Computed values

crystal	space group	system	theory	remark	result	lab value
monoclinic Nb2CoInS2	Pm	-	SCAN	doubtful: it includes the strain energy of another functional's geometry	E_form -0.51 eV per atom	-
orthorhombic CoPtNi2	Cmmm	-	EAM (force field)	-	Voigt–Reuss–Hill shear modulus 63.35 GPa; polycrystalline Young's modulus (Hill) 171.9 GPa; polycrystalline Poisson's ratio ν (Hill average) 0.357; polycrystalline longitudinal sound velocity 4.629 km/s; v_t (polycrystal) 2.183 km/s; elastic Debye temperature θ_D 323.1 K	-
hexagonal ordered W0.25Mo0.75Se2	P-6m2	-	GFN1-xTB (tight binding)	doubtful: it relaxed to a cell whose proportions differ from the given one's by over 8%	theoretical VBM–CBM gap 0.98 eV	-
Na2H2BiI	Pm	-	GGA-PBEsol	doubtful	reciprocal of the direction-averaged inverse hole effective mass 0.653 mₑ	-
orthorhombic PbRuO3	Imma	-	MACE-MPA-0 (machine-learned potential)	-	V/N 12.8 Å^3/atom	-
B2 WMo	Pm-3m	-	GGA-PBE	-	V/N 16.0 Å^3/atom	-
CdNi2Cl6	-	2D sheet, using the MnNi2Cl6 cell parameters	GGA-PBEsol	-	net magnetization 0.44 μB/atom	-
cubic cesium hexabromoselenate (Cs2SeBr6)	Fm-3m	-	LDA	doubtful: it includes the strain energy of another functional's geometry	E_form -1.27 eV per atom	-
tetragonal Ga4P2AsSb	P-42m	-	GGA-PBE	-	V/N 23.7 Å^3/atom	-
ScOs2	P63/mmc	+0.5% uniaxial strain along [1-100]	GGA-PBE	doubtful: the k-mesh, or the interpolation on it, may be too coarse	elastic strain energy 0.317 meV/atom; applied uniaxial stress (σ > 0 for tension) 0.873 GPa	-
orthorhombic VNbO4	Cmmm	ε_biax = +1% in the (001) plane	r²SCAN	-	maximum distance from V to its first-shell neighbors 2.058 Å; ε_zz (z normal to the (001) plane) -2.631 %	-
rhombohedral Ca7Co2VO12	R32	-	PBE+U	-	V/N 11.9 Å^3/atom	-
monoclinic YGa2AlN4	Pm	biaxially strained by -2.4% in the (001) plane, cell otherwise fixed	GGA-PBEsol	-	theoretical VBM–CBM gap 1.86 eV	-
Zn2SSe	P-4m2	-	PET-OMat-S+D3(BJ) (machine-learned potential)	without LO-TO splitting	ω_max(Γ) 287 1/cm	-
orthorhombic ordered NiP0.5As0.5	Amm2	ε_[010] = +1.5%, uniaxial	PET-OMat-S (machine-learned potential)	-	elastic strain energy 1.226 meV/atom; applied uniaxial stress (σ > 0 for tension) 1.912 GPa	-
cubic yttrium oxide	Ia-3	-	LDA	doubtful: it includes the strain energy of another functional's geometry	E_form -3.98 eV per atom	formation enthalpy = -1905.3 kJ/mol (298 K)
LiLa4CrO8	Cmmm	-	PBE+U	-	V/N 13.4 Å^3/atom	-
hexagonal silica (SiO2)	P6322	ε_biax = -0.75% in the (11-20) plane	GGA-PBE	-	V/N 16.0 Å^3/atom	unstrained SiO2 (P3221): volume = 12.56 Å³/atom (298 K, diffraction)
tetragonal ordered Hf0.5Zr0.5O2	I41md	-	mBJ	-	theoretical VBM–CBM gap 5.36 eV	-
tetragonal scandium niobate (ScNbO4)	I-4m2	-	GGA-PBE	-	V/N 13.6 Å^3/atom	-
Ni3Pt2Mn	P4/mmm	-	GGA-PBEsol	-	net magnetization 0.96 μB/atom	-
trigonal ordered Ga0.75Al0.25As	P3m1	-	GLLB-SC	-	reciprocal of the direction-averaged inverse hole effective mass 0.170 mₑ	-
GeSe2	Fdd2	-	rev-vdW-DF2	-	V/N 29.3 Å^3/atom	-
tetragonal Al3PAs2	I-4m2	-	GGA-PBEsol	-	Voigt–Reuss–Hill shear modulus 41.64 GPa; polycrystalline Young's modulus (Hill) 105.8 GPa; elastic constant C11 140.9 GPa; elastic constant C12 32.34 GPa; elastic constant C13 58.09 GPa	-